PBE+U gives La₄FeCoO₈ [Cmmm, orthorhombic] a V/N of 13.9 Å³/atom. rev-vdW-DF2 predicts that Hf₂VSe₆ [P3̄m1, trigonal] (remark: doubtful) has a heat of formation of -1.08 eV/atom. DFT-HSE06 gives hexagonal ZnTe [P6₃mc, hexagonal] (at 2 GPa) a theoretical band gap of 2.48 eV. Measurements on ZnTe (P63mc) find a band gap of 2.3 eV (nanostructure, micro-photoluminescence of single nanowires at room temperature). r2SCAN+rVV10 gives delta2-MoN (at 10 GPa) a density of states within about 0.2 eV of the Fermi energy of 0.439 states/eV per atom and an average Fermi velocity of 7.369 10⁵ m/s. MACE-MPA-0 (machine-learned potential) predicts that Ni₂HgGe [Fm3̄m, cubic] (remark: doubtful: the cell is unstable against strain in DFT) has an elastic stiffness constant C11 of 122.9 GPa, an elastic stiffness constant C12 of 119.8 GPa and an elastic stiffness constant C44 of -69.78 GPa. PET-MAD-S 1.6 (machine-learned potential) predicts that Bi₂S₂Te [I4₁md, tetragonal] has a heat of formation of -0.16 eV/atom. PET-OMat-S (machine-learned potential) predicts that L12 Pt₃Al (lattice parameters set to Pt₃Ni values) has a wavenumber of the lowest-lying optical phonon at the Brillouin zone centre (negative if imaginary) of 106.4 cm⁻¹. SevenNet-l3i5 (machine-learned potential) predicts that K₂NaCl₃ [P3̄m1, trigonal] (17% unlike-species pairs, P3m1 ordering) has a V/N of 29.1 Å³/atom.